| Formula | Space group | System | experiment | Theory | Remark | Cell volume per atom [A^3/atom] |
|---|---|---|---|---|---|---|
| potassium hexabromotellurate (K2TeBr6) | I4/m | - | K2TeBr6 (Fm-3m): volume = 34.47 Å³/atom (diffraction) | HSE06 hybrid DFT | - | 35.7 |
| ordered Ta0.25Nb0.75S2 | Imm2 | pressurized to 1.5 GPa | - | r²SCAN+D3(BJ) | - | 18.5 |
| ordered In0.25Al0.75Sb0.75As0.25 | P3m1 | - | - | r2SCAN meta-GGA | - | 29.1 |
| Hf3PbO | Cmcm | biaxially strained by -1% in the (010) plane | - | PET-OMAD-S (machine-learned potential) | - | 17.5 |
| Ta5NbC3 | P31m | - | - | PET-OMAD-S (machine-learned potential) | - | 13.6 |
| WTi2VO8 | P2/m | - | - | r2SCAN meta-GGA | - | 10.7 |
| Pb3FeNb2O9 | P-3m1 | - | - | PET-OMat-S (machine-learned potential) | - | 14.0 |
| Ti2Fe3Al | P4/mmm | - | - | r2SCAN meta-GGA | - | 12.3 |
| WSe3 | P4/mbm | - | - | GFN1-xTB (tight binding) | doubtful: it relaxed to a cell whose proportions differ from the given one's by over 8% | 33.0 |
| CdHgZn3Se5 | R3m | - | - | DFT (PBEsol) | - | 24.8 |
| ordered NaGaSe0.5Te1.5 | Fmm2 | biaxially strained by -2.4% in the (010) plane | - | SevenNet-l3i5 (machine-learned potential) | - | 27.3 |
| GeBi2S2Te2 | Pmm2 | pressurized to 2 GPa | - | r2SCAN meta-GGA | - | 29.1 |